DFT results

Crystal & Symmetry & System & Functional & Remark & Result & experiment \\
\hline
SrTl2Sb2 & R-3m & - & SCAN & - & electronic density of states near the Fermi level (within about 0.2 eV) 0.139 states/eV per atom & - \\
SnIn2Rh2 & P-3m1 & - & PET-MAD-S 1.6 (machine-learned potential) & - & Voigt–Reuss–Hill shear modulus 48.31 GPa; Hill-averaged Young's modulus 127.8 GPa; stiffness matrix element C11 178.8 GPa; stiffness matrix element C12 91.13 GPa; stiffness matrix element C13 84.89 GPa; stiffness matrix element C33 203.6 GPa & - \\
Pd2Ca3 & Immm & - & AM05 & - & atomic volume 24.9 A^3/atom & - \\
fcc tin & - & - & DFT-PBEsol & - & atomic volume 26.4 A^3/atom & Sn (I41/amd): volume = 27.05 Å³/atom (diffraction) \\
GaInZn3O6 & R3m & - & DFT-PBEsol & doubtful & static dielectric constant κ 11.2 & - \\
CrAu3 & Pm-3m & - & OFR2 & not the ground state & atomic volume 16.7 A^3/atom & - \\
PbHg2ZnTe4 & R3m & - & DFT-PBEsol & without LO-TO splitting & maximum zone-center phonon frequency (no LO-TO splitting) 168 cm⁻¹ & - \\
Ba2La4SO7 & R3m & +4.5% biaxial strain in the (0001) plane & DFT-PBEsol & - & ΔE vs. the undeformed cell 37.16 meV atom⁻¹; ⟨σ∥⟩ (tension positive) 5.996 GPa & - \\
Sr2MgLi & P4mm & - & hybrid DFT (HSE06) & - & softest optical mode frequency at q = 0 (negative if unstable) 59.75 cm⁻¹ & - \\
Ti4O5 & I4/m & - & DFT (r2SCAN) & doubtful & softest optical mode frequency at q = 0 (negative if unstable) 40.56 cm⁻¹ & - \\
SnCu2Te3 & Imm2 & (010)-plane biaxial strain: +3% & DFT (r2SCAN) & - & softest optical mode frequency at q = 0 (negative if unstable) 48.95 cm⁻¹ & - \\
RuNiCaGe2 & I-4m2 & - & DFT-PBEsol & - & electron-phonon resistivity at 300 K 16.5 uOhm cm & - \\
In4Ba3O9 & R-3 & - & DFT-PBEsol & - & bulk modulus B0 117 GPa & - \\
TiZr2SSe5 & Cm & 1 GPa & rVV10 & without LO-TO splitting & maximum zone-center phonon frequency (no LO-TO splitting) 301 cm⁻¹ & - \\
NiGaGe & P4/nmm & - & DFT-PBEsol & - & computed Eg 0.00 eV & - \\
MgGeAsP & I212121 & - & DFT-PBEsol & - & computed Eg 1.16 eV & - \\
Al4Te3SeAt4 & P1 & - & HISS & - & computed Eg 2.23 eV & - \\
Rh6NbV & P4/mmm & - & hybrid DFT (HSE06) & - & enthalpy of formation -0.59 eV per atom & - \\
MgGeP2 & P-4m2 & - & PBEsol on HSE06 bands+SOC & - & hole mobility perpendicular to the c axis at 300 K 79.23 cm²/Vs; hole drift mobility μp (∥ c, T = 300 K) 40.52 cm²/Vs; 300 K mobility of holes in the loading direction 79.23 cm²/Vs; mean transverse hole mobility μh (⊥ loading axis, T = 300 K) 59.87 cm²/Vs & - \\
beta-Si3N4 & P63/m & +2.25% shear strain between [0001] and [11-20] & DFT (r2SCAN) & - & ΔE vs. the undeformed cell 1.797 meV atom⁻¹; τ 2.460 GPa & - \\
V5Mo3 & P4/mmm & on the lattice of Ta5Mo3 & DFT-PBEsol & - & electronic density of states near the Fermi level (within about 0.2 eV) 1.390 states/eV per atom & - \\
cubic titanium trialuminide & - & - & hybrid DFT (HSE06) & without LO-TO splitting & maximum zone-center phonon frequency (no LO-TO splitting) 354 cm⁻¹ & - \\
WMoTi4C4 & Pm & (001)-plane biaxial strain: -1.5% & DFT (r2SCAN) & without LO-TO splitting & maximum zone-center phonon frequency (no LO-TO splitting) 732 cm⁻¹ & - \\
sodium hydrogen selenide & R-3m & - & DFT-PBEsol & - & Voigt–Reuss–Hill shear modulus 8.54 GPa; Hill-averaged Young's modulus 22.54 GPa; stiffness matrix element C11 33.20 GPa; stiffness matrix element C12 20.89 GPa; stiffness matrix element C13 11.36 GPa & - \\
titanium dioxide & Pmmn & - & DFT (r2SCAN) & - & static dielectric constant κ 28.1 & TiO2 (phase not stated): static permittivity = 100 (typical value) \\
GaBrI2 & C2/m & 4.5 GPa & r2SCAN+D3(BJ) & - & atomic volume 31.7 A^3/atom & - \\
SnS2 & R-3m & +1.6% biaxial strain in the (0001) plane & rVV10 & - & softest optical mode frequency at q = 0 (negative if unstable) 25.87 cm⁻¹ & - \\
silica & P2_1 & - & DFT-PBEsol & - & atomic volume 15.3 A^3/atom & SiO2 (P3221): volume = 12.54 Å³/atom (diffraction) \\
TaN & P-62m & +0.8% biaxial strain in the (0001) plane & DFT (r2SCAN) & - & a-axis length 5.243 angstrom; unit-cell parameter c 2.899 angstrom; density 14.07 g cm⁻³; mean NN distance 2.092 angstrom; shortest center-to-vertex distance in the Ta coordination polyhedron 2.052 angstrom; first-shell Ta bond distance (max.) 2.172 angstrom & unstrained TaN (ε, hexagonal, P-62m): a = 5.185, c = 2.908 Å (powder, Debye-Scherrer X-ray diffraction), density = 13800 kg/m³ \\
defect chalcopyrite cadmium thioaluminate & I-4 & - & DFT (r2SCAN) & - & static dielectric constant κ 7.6 & - \\
Al2GaScN4 & Cmmm & - & DFT (r2SCAN) & - & atomic volume 9.4 A^3/atom & - \\
Pb4SSeTe2 & R3m & - & DFT-PBEsol & - & softest optical mode frequency at q = 0 (negative if unstable) 34.76 cm⁻¹ & - \\